Formula & Symmetry & System & Method & Remark & Result & experimental value \\
\hline
tetragonal BaO3Ti & - & - & PBEsol & - & average electron effective mass 0.59 mₑ & electron mass 6.5 m_e \\
orthorhombic Th3Tl5 & Cmcm & +1% biaxial (001) strain at constant perpendicular cell length & MACE-MPA-0 (machine-learned potential) & - & E_strain 2.740 meV per atom; average in-plane stress (tensile positive) 1.477 GPa & - \\
orthorhombic O4SnTi & Cmmm & - & GW (G0W0 from LDA) & - & computed E_g 3.4 eV & - \\
β-N4Si3 & - & (11-20)-plane biaxial strain: -0.8% & PBEsol & - & lowest q = 0 optical phonon frequency ν_opt (minus sign if imaginary) 172.5 cm^-1; mean electronic dielectric constant ε_∞ 4.304 & unstrained N4Si3 (P63/m): electronic permittivity 4 \\
monoclinic O8Si3Sn & P2/m & - & PBE & - & computed E_g 2.8 eV & - \\
tetragonal F4GaK & I-4m2 & - & PBEsol & - & volume 16 Å3/atom & F4GaK (Pnma): volume 14.56 Å³/atom (diffraction) \\
Ga2AlSb3 & Pm & - & r²SCAN & - & volume 29 Å3/atom & - \\
tetragonal As3In5Sb2 & I-4m2 & -2.4% biaxial (001) strain at constant perpendicular cell length & MACE-MPA-0 (machine-learned potential) & - & E_strain 12.29 meV per atom; average in-plane stress (tensile positive) -2.678 GPa & - \\
cubic CaNi2Se4 & Fd-3m & - & PBE & - & enthalpy of formation -0.5 eV atom⁻¹ & - \\
AuPd4 & R-3m & on the lattice of AuAg4 & SCAN & - & density of states N(E) averaged over approximately E_F ± 0.2 eV 1.740 states/eV per atom & - \\
Cd2SSe & Pm & -1% uniaxial strain along [100] & PBE & - & average electron effective mass 0.09 mₑ & - \\
rhombohedral AlAs6Ga7P2 & R3 & - & PET-OMAD-S (machine-learned potential) & - & volume 20 Å3/atom & - \\
monoclinic Al2Se3 & Cc & - & vdW-DF-cx & - & average electron effective mass 0.20 mₑ & - \\
tetragonal BaBiMnSb & I4/mmm & - & PBE & - & volume 32 Å3/atom & - \\
trigonal CdSSeZn & P3m1 & - & r²SCAN & - & computed E_g 1.1 eV & Cd0.5Zn0.5S0.5Se0.5 (wurtzite, P63mc): band gap 2.45 eV (film, 300 K, optical transmission) \\
PbSb2Te4 & - & sheet & PBE & - & computed E_g 0.8 eV & - \\
In3GaSe3S & P3m1 & - & SevenNet-0+D3(BJ) (machine-learned potential) & - & shear modulus (VRH average) 14.22 GPa; VRH Young's modulus 37.40 GPa; C11 71.54 GPa; C12 32.54 GPa; C13 15.07 GPa; C33 47.55 GPa & - \\
D03 AlFe3 & - & at a pressure of 10 GPa & PBEsol & doubtful: the average over energy may be far from the value at the Fermi level itself, and can even change the other way & density of states N(E) averaged over approximately E_F ± 0.2 eV 0.958 states/eV per atom; spin polarization around the Fermi energy -9.59 % & - \\
Sc2Y3GaN6 & P4mm & - & PBE & doubtful: the gap is so narrow that the bands may be inverted & hole conductivity effective mass (directional harmonic mean) 0.360 mₑ & - \\
rhombohedral Ge3N8Si3 & R-3m & (0001)-plane biaxial strain: +1.5% & PBE & - & average electron effective mass 0.28 mₑ & - \\
monoclinic F8GeSn & C2/m & - & PBE0 & - & computed E_g 6.3 eV & - \\
VNbC2 & Fd-3m & - & PET-OMat-S (machine-learned potential) & - & transverse sound velocity v_t of the polycrystalline aggregate 5.025 km/s; Debye temperature derived from elastic moduli 764.0 K & - \\
hexagonal Co4ScSi & P-6m2 & (0001)-plane biaxial strain: +1.2% & PET-OMat-S (machine-learned potential) & - & volume 13 Å3/atom & - \\
SnSiO4 & C2 & - & HSE06@PBE & - & computed minimum direct energy gap 4.840 eV & - \\
Ca2AlTaO6 & P4/mmm & on the lattice of Pb2AlTaO6 & HSE06@PBE & - & computed minimum direct energy gap 4.249 eV & - \\
orthorhombic HgO2Zn & Cmmm & - & PBE & - & computed E_g 0.0 eV & - \\
Zr3Al & Pm-3n & - & PBEsol & - & bulk elastic modulus 106 GPa & - \\
AlCrCSi & R3m & at 6 GPa & PW91 & - & total magnetic moment per atom 0.1 μB/atom & - \\
Zn5S3Se2 & R3m & +2.4% uniaxial strain along [1-100] & LDA & - & volume 20 Å3/atom & - \\
spinel CoFe2O4 & Fd-3m & - & PBE & - & D_calc 5.392 g/cm3; average nearest-neighbor distance ⟨d_NN⟩ 1.925 Å; a-axis lattice constant 8.330 Å; mean Co-site bond distance (CN = 4) 1.879 Å & density 5.3 g/cm³ (given as specific gravity), a = 8.367 Å (spinel) \\
orthorhombic HgO2Sr & Pnma & - & PBE & - & computed minimum direct energy gap 0.598 eV & - \\
trigonal CdMg3O6Zn2 & P31m & - & PBEsol+U & doubtful & hole conductivity effective mass (directional harmonic mean) 0.716 mₑ & - \\